First-principles data

hybrid DFT (HSE06) predicts that the (110) surface plane of ZrNF (zirconium nitride fluoride) (F-43m, cubic) (9.1 Å film) has a theoretical band gap of 4.07 eV.
DFT (LDA) gives a freestanding sheet of WAsBr (P6_3mc, hexagonal) (2 layers) a theoretical band gap of 0.00 eV.
DFT-PBEsol gives a film, in (11-20) orientation, of Cd2PCl (about 9 Å thick (on the ordered crystal's own axes), with Sb for the outermost P) a theoretical band gap of 0.74 eV.
DFT-PBE gives the (11-20) surface plane of NiFeSi4 (R-3m, rhombohedral) (5.7 Å film) (remark: doubtful) a theoretical band gap of 0.00 eV.
DFT-PBE predicts that the (010) surface of TiTaAl4 (Amm2) (9.7 Å film) has a theoretical band gap of 0.00 eV.
As measured, Mg0.5Zn0.5O (alloy, P63mc) has a band gap of 4.5 eV (film). DFT-PBEsol gives ordered Mg0.5Zn0.5O (R3m, rhombohedral) a theoretical band gap of 1.60 eV.
DFT-PBE gives the (010) surface plane of high-temperature lanthanum borate (7.7 Å film) a theoretical band gap of 3.66 eV.
HSE06@PBE predicts that ordered Ge0.875Si0.125 (C2/m, monoclinic) has a theoretical band gap of 0.78 eV.
rVV10 predicts that NiPd2IrGe2 (P2_1/m, monoclinic) has a theoretical band gap of 0.00 eV.
In the lab, bulk ZnGeP2 (chalcopyrite, I-42d) shows a band gap of 2.2 eV (298 K). HSE06@PBE gives the (110) surface plane of chalcopyrite ZGP (I-42d, tetragonal) (7.8 Å film) a theoretical band gap of 1.37 eV.
DFT-PBEsol gives Mg2CdZn3O6 (P31m) a theoretical band gap of 1.20 eV.
DFT-PBE predicts that the (100) surface plane of ZrBrCl (P4/nmm, tetragonal) (4.6 Å film) has a theoretical band gap of 0.00 eV.
hybrid DFT (HSE06) predicts that Ag3VO4 (C2/c) has a theoretical band gap of 1.97 eV.
vdW-DF-C09 gives the (010) surface plane of ordered In0.8Al0.2Sb (Cm, monoclinic) (4.6 Å film) a theoretical band gap of 1.24 eV.
Experiment gives ScN (Fm-3m) a band gap of 0.9 eV. hybrid DFT (HSE06) predicts that rock-salt ScN (Fm-3m) has a theoretical band gap of 0.90 eV.
DFT (LDA) gives ScNaSi2O6 pyroxene a theoretical band gap of 4.99 eV.